Calculations on Rb2TeBr6 [Fm-3m] (on the lattice of Rb2TeCl6) with DFT (PBE) yield a static k value of 9.0.
Calculations on SnGe2Si3N8 [No. 12] with DFT (PBEsol) (remark: doubtful) yield a static k value of 15.9.
Measurements on unstrained CsCl (Pm-3m) find a static permittivity of 7.2. Calculations on alpha-caesium chloride [No. 221] (biaxially strained by +0.75% in the (001) plane) with DFT (PBE) yield a static k value of 10.9.
With r2SCAN meta-GGA, we obtain for GeSiO4 [No. 65] (biaxially strained by +3% in the (001) plane) a static k value of 15.7.
With DFT (PBEsol), we obtain for InBN2 [No. 156] (pressurized to 4 GPa) (remark: doubtful) a static k value of 20.6.
Calculations on MgCd2SeTe2 [No. 8] with DFT (PBEsol) (remark: doubtful) yield a static k value of 10.2.
Calculations on antifluorite dirubidium sulfide with PBE+D2 yield a static k value of 5.4.
Calculations on Ge2CO2 [No. 119] (-2.4% equibiaxial strain in (001), other strain components zero) with PBE+D3(BJ) yield a static k value of 9.0.
When unstrained GaN (zincblende, F-43m) is measured, the static permittivity is 9.4 (300 K). With DFT (PBE), we obtain for zinc-blende GaN [F-43m] (+1.5% biaxial strain in the (001) plane, other dimensions held) a static k value of 11.6.
Calculations on Mg3ZnO4 [P4/mmm] with DFT-LDA yield a static k value of 11.8.
With r2SCAN meta-GGA, we obtain for ZnGaAlSe4 (zinc gallium aluminum selenide) [No. 82] (pressurized to 2 GPa) a static k value of 8.9.
Calculations on Zn2SSe [No. 31] with r2SCAN meta-GGA yield a static k value of 8.9.
Calculations on MgZn2Te3 (magnesium zinc telluride) [No. 156] with DFT (PBEsol) yield a static k value of 10.4.
In experiments on unstrained WSe2 (P63/mmc), the static permittivity is 16 (in the basal plane). Calculations on 2H-tungsten(IV) selenide (+1% equibiaxial strain in (0001), other strain components zero) with PBE+D3(BJ) yield a static k value of 13.2.
Calculations on NaLuS2 (sodium lutetium sulfide) [No. 166] with DFT (PBEsol) yield a static k value of 13.3.
With DFT (PBEsol), we obtain for GaAl2PAs2 [No. 156] (pressurized to 6 GPa) a static k value of 11.5.
Calculations on half-Heusler ZrCoAs with DFT (PBE) yield a static k value of 27.4.
With DFT (PBE), we obtain for In3ScAl2N6 (indium scandium aluminum nitride) [No. 157] (remark: doubtful) a static k value of 11.9.
With DFT (PBEsol), we obtain for Ba2GaTaO6 (barium gallium tantalum oxide) [No. 123] a static k value of 48.3.
With DFT (PBEsol), we obtain for BiGaS3 [R3c] (remark: doubtful) a static k value of 37.4.
Calculations on Al5As2Sb3 [No. 119] with DFT (PBEsol) (remark: doubtful) yield a static k value of 13.2.
Experimentally, Ba0.5Sr0.5TiO3 (alloy, cubic, Pm-3m) has a static permittivity of 1182 (ceramic, 298 K, at 1 kHz, submicron grains). With DFT (PBEsol), we obtain for BaSrTi2O6 [R3m] a static k value of 136.1.
Measurements on unstrained AlN (P63mc) find a static permittivity of 8.8 (at 10 GHz). Calculations on 2H-aluminium nitride (shear strain of +3.6% between the [0001] and [1-100] directions) with DFT (PBE) yield a static k value of 8.8.
With DFT (PBEsol), we obtain for CsInO2 (cesium indium oxide) [No. 194] a static k value of 12.9.
Calculations on ScCu2InO4 (scandium copper indium oxide) [No. 12] (+1% strain applied along the [001] axis) with DFT (PBEsol) (remark: doubtful) yield a static k value of 11.4.
With DFT (PBEsol), we obtain for Al3InP4 (aluminum indium phosphide) [No. 215] (lattice fixed to that of InGa3P4) a static k value of 11.2.
With DFT (PBEsol), we obtain for HfSi2N4 [No. 160] a static k value of 24.0.
Calculations on Zn5S3Se2 [No. 160] (pressurized to 3 GPa) with DFT (PBEsol) yield a static k value of 9.0.
With DFT (PBEsol), we obtain for 2H-copper scandium oxide [No. 194] a static k value of 13.5.
Measurements on unstrained AlSb (zincblende, F-43m) find a static permittivity of 11. Calculations on cubic aluminium antimonide (biaxially strained by -3% in the (001) plane) with DFT-LDA yield a static k value of 12.9.
With DFT (PBEsol), we obtain for PbBi2TiO6 [R3] (+2% biaxial strain in the (0001) plane) a static k value of 52.6.
Experimentally, Ti0.5Si0.5O2 (alloy) has a static permittivity of 23 (sol-gel film calcined at 600 C, 0.5 kHz to 13 MHz, approximate). Calculations on TiSiO4 (titanium orthosilicate) [No. 65] with DFT (PBEsol) (remark: doubtful) yield a static k value of 105.1.